Simulation summary

Calculations on bismuthinite (Bi2S3) with r2SCAN+rVV10 yield a density of 6.81 g/cm³, an energy above competing phases of -90 meV/atom and a cohesive energy of 3.32 eV/atom. As measured, it has a density of 6.8 g/cm³ (bismuthinite) and a cohesive energy of 1393.7 kJ/mol (298 K, enthalpy of atomisation at 298.15 K). Calculations on tetragonal Co8Pt in I4/mmm, #139 with r2SCAN meta-GGA yield a largest atomic moment of 2.01 μB, a magnetisation of 1.75 T, a size of the spin polarisation at Fermi level of 62 % and a lead of parallel spins over the best other order of 235 meV per magnetic atom. With r2SCAN meta-GGA, we obtain for rhombohedral LiCrSe2 in R-3m, #166 a largest atomic moment of 2.96 μB, a magnetisation of 0.00 T and a lead of parallel spins over the best other order of -1.3 meV per magnetic atom. With r2SCAN+rVV10, we obtain for LaPtAu in Pnma a volume of 22.2 Å³/atom. Calculations on orthorhombic MgTlBi in Pnma, #62 with HSE06 hybrid DFT yield a theoretical least direct gap of 0.59 eV. With r2SCAN+D3, we obtain for orthorhombic ZrNI in Cmcm, #63 a volume of 23.1 Å³/atom. With r2SCAN meta-GGA, we obtain for triclinic Al2Cr4S7 in P1, #1 an energy of formation of -1.00 eV/atom. With HSE06 hybrid DFT, we obtain for PbCl2-type CdF2 a volume of 12.4 Å³/atom. Measurements on CdF2 (Fm-3m) find a volume of 13.03 Å³/atom (diffraction). With r2SCAN meta-GGA, we obtain for orthorhombic LiCu5Si2 in Amm2, #38 a density of 6.76 g/cm³, an energy above competing phases of 66 meV/atom, a cohesive energy of 3.89 eV/atom and a states at Fermi level of 0.26 per eV per atom. Calculations on NaOH·3H2O in P63 with r2SCAN+rVV10 yield a volume of 8.1 Å³/atom. With r2SCAN meta-GGA, we obtain for orthorhombic ordered Zr0.5Ti0.5PtSi in Pmn21, #31 a volume of 15.6 Å³/atom. With DFT (PBE), we obtain for trigonal Li3SmBi2 in P-3m1, #164 (remark: 4f moments left out) a net moment of 0.00 μB/atom.